Simulation summary

According to DFT-r2SCAN, Ba2ZrTiO6 in Pmm2 has a computed minimum direct energy gap of 3.191 eV. According to AM05, LiBiZr2O6 in P4/mmm has a computed minimum direct energy gap of 2.405 eV. At the DFT (LDA) level, Al4Te2SeS in P3m1 (-1% uniaxial strain along [1-100]) shows a computed minimum direct energy gap of 1.249 eV. At the DFT-PBE level, SnGe2O6 in C2 (+2% biaxial strain in the (010) plane) shows a computed minimum direct energy gap of 2.567 eV. At the WC level, NaLiNb2O6 in R3 shows a computed minimum direct energy gap of 3.249 eV. At the optB88-vdW level, ScInGaN3 in C2/c shows a computed minimum direct energy gap of 1.540 eV. According to DFT-r2SCAN, CdZnO2 in R3m has a computed minimum direct energy gap of 0.379 eV. According to DFT-PBE, Ge2Y2Te5 in P-3m1 (+1.5% biaxial strain in the (0001) plane, other dimensions held) has a computed minimum direct energy gap of 0.836 eV. At the DFT-r2SCAN level, MoSeTe in P-6m2 shows a computed minimum direct energy gap of 1.136 eV. According to PBE0@PBE, Si2CO6 in C2 (-1.5% biaxial strain in the (001) plane, other dimensions held) has a computed minimum direct energy gap of 9.594 eV. According to DFT (LDA), Cu2AlGaO4 in P-3m1 has a computed minimum direct energy gap of 2.296 eV. According to DFT (LDA), Ge9Si in R3m (-3.6% biaxial strain in the (0001) plane, other dimensions held) has a computed minimum direct energy gap of 0.871 eV. At the GLLB-SC level, wurtzite gallium mononitride (+1.5% biaxial strain in the (0001) plane) shows a computed minimum direct energy gap of 2.986 eV. Experimentally, unstrained GaN (P63mc) has a band gap of 3.34 eV. At the PBE0@PBE level, In2GaAlAs3P in Cm (+1.2% biaxial strain in the (001) plane) shows a computed minimum direct energy gap of 1.805 eV. According to DFT-PBEsol, Sn2GeSi3N8 in Pm (-2% biaxial strain in the (001) plane) has a computed minimum direct energy gap of 1.852 eV. At the DFT-PBEsol level, Ga5InN6 in P2/m (on the lattice of Sc5InN6) (remark: doubtful: the gap is so narrow that the bands may be crossed or inverted) shows a computed minimum direct energy gap of 0.497 eV. At the GW (G₀W₀@PBE) level, Al3PAs2 in I-4m2 shows a computed minimum direct energy gap of 2.503 eV. According to r2SCAN+rVV10, InGa3S4 in P3m1 (+2% biaxial strain in the (0001) plane, other dimensions held) has a computed minimum direct energy gap of 1.414 eV. According to rev-vdW-DF2, Ge4SSe2Te in Pm (-0.75% uniaxial strain along [100]) has a computed minimum direct energy gap of 0.635 eV. According to HSE06@PBE, Ge3SiO8 in Cmmm (+1% biaxial strain in the (001) plane) has a computed minimum direct energy gap of 4.038 eV. According to DFT-PBE, YLaAl2O6 in P-3m1 has a computed minimum direct energy gap of 3.648 eV. According to GW (G₀W₀@PBE), Mg3SSe2 in P3m1 (-1% uniaxial strain along [11-20]) has a computed minimum direct energy gap of 3.854 eV. According to DFT-HSE06, a sheet of MoSSe (+2.4% uniaxial strain along a shortest lattice vector) has a computed minimum direct energy gap of 1.917 eV. According to HSE06@PBE, yttrium monoaluminate in Cc has a computed minimum direct energy gap of 5.343 eV.